Ga3P2As in P3m1, +0.75% uniaxial strain along [0001] by LDA (remark: without LO-TO splitting) → highest zone-center phonon frequency 369 cm⁻¹
trigonal Al3NiPt in P3m1, (0001) in-plane biaxial strain of +1% by MACE-MPA-0 (machine-learned potential) → volume 15 Å³ per atom
orthorhombic ordered Si0.25Ge0.75O2 in Pmm2 by SevenNet-l3i5 (machine-learned potential) → energy relative to the Immm order 5.842 meV/atom
hcp Co by PBEsol → elastic constant C13 128.4 GPa, elastic constant C33 466.6 GPa, elastic constant C44 111.8 GPa, largest spin moment on one atom 1.655 μB, Poisson's ratio (Hill average) 0.284, longitudinal speed of sound in a polycrystal 6.565 km/s [measured: C13 103 GPa (hexagonal, single crystal, 298 K, adiabatic), C33 358.1 GPa (hcp, single crystal, 298 K, adiabatic), C44 75.5 GPa (hexagonal, single crystal, adiabatic), ordered moment 1.71 μB (powder, for Co), Poisson's ratio 0.32 (α (hexagonal)), longitudinal speed of sound 5.73 km/s (polycrystal)]
monoclinic GaInAsSb in Pm by PET-MAD-S 1.6 (machine-learned potential) → formation energy -0.3 eV per atom
Pt3PdGeSi3 in Pm, -0.5% biaxial strain in the (010) plane by AM05 → volume 15 Å³ per atom
hcp Pd by PBE → density 11.49 g/cm³, mean distance to the nearest neighbour 2.766 Å, lattice constant a 2.766 Å, lattice constant c 4.641 Å, mean distance from the Pd site to its 12 nearest neighbours 2.792 Å [measured: Pd (Fm-3m): density 12 g/cm³ (near STP)]
rhombohedral GdNa3Br6 in R3, -0.75% [0001] uniaxial strain by PET-OMat-S (machine-learned potential) → volume 32 Å³ per atom